DFT results

Mg2Pd [Fm-3m] / DFT (PBE) / atomic volume 21 Å3/atom
K3Mg4H12 [Im-3m] / r2SCAN meta-GGA / atomic volume 13 Å3/atom
YMoF6 [Fm-3m] / r2SCAN+U / atomic volume 19 Å3/atom
LiFeO2 [C2/m] / r2SCAN+U / atomic volume 9 Å3/atom
Cs3NiCl5 [I4/mcm] / r2SCAN+U / atomic volume 35 Å3/atom
Na4TlBr5 [Immm] / r2SCAN+rVV10 / atomic volume 28 Å3/atom
TlF [Cmcm] / DFT (PBE) / atomic volume 26 Å3/atom; vs expt.: TlF (Pma2): volume 20.52 Å³/atom (diffraction)
quadruple perovskite YCu3Fe4O12 [Im-3] / r2SCAN meta-GGA / atomic volume 10 Å3/atom; vs expt.: volume 9.76 Å³/atom (300 K, diffraction)
Ni3GaAl2 [P4/mmm] / r2SCAN meta-GGA / atomic volume 12 Å3/atom
CuZn2AlSe4 [I-42m] / r2SCANh / atomic volume 22 Å3/atom
MoS2 [R3m] / DFT (PBE) / atomic volume 22 Å3/atom; vs expt.: MoS2 (P63/mmc): volume 17.86 Å³/atom (diffraction)
LiMg2AlO4 [Cmmm] / r2SCAN meta-GGA / atomic volume 9 Å3/atom
SrCu2(BO3)2 [I-42m] / r2SCAN meta-GGA / atomic volume 12 Å3/atom; vs expt.: volume 12.21 Å³/atom (100 K, diffraction)
H2SiO [P-4] / r2SCAN+D4 / atomic volume 13 Å3/atom
CeNiCl6 [R-3] / r2SCAN+U / atomic volume 25 Å3/atom
Li6SbAs [I41/amd] / r2SCAN meta-GGA / atomic volume 16 Å3/atom
VNi6Ga [P4/mmm] / r2SCAN meta-GGA / atomic volume 11 Å3/atom
rhombohedral perovskite CsGeCl3 / r2SCAN+rVV10 / atomic volume 31 Å3/atom
Li3Nb3Se2S4 [P-62m] / HSEsol / atomic volume 16 Å3/atom
Al4O3(BO3)2 [P-3c1] / r2SCAN meta-GGA / atomic volume 9 Å3/atom; vs expt.: Al4O3(BO3)2 (C2/m): volume 10.30 Å³/atom (293 K, diffraction)
La2MnGaO6 [P21/c] / r2SCAN+U / atomic volume 12 Å3/atom
LiVMoO6 [Ama2] / DFT (PBE) / atomic volume 37 Å3/atom
NaAgI2 [Cmmm] / r2SCAN meta-GGA / atomic volume 31 Å3/atom
ErS [Fm-3m] / r2SCAN meta-GGA / atomic volume 20 Å3/atom; vs expt.: volume 20.15 Å³/atom (diffraction)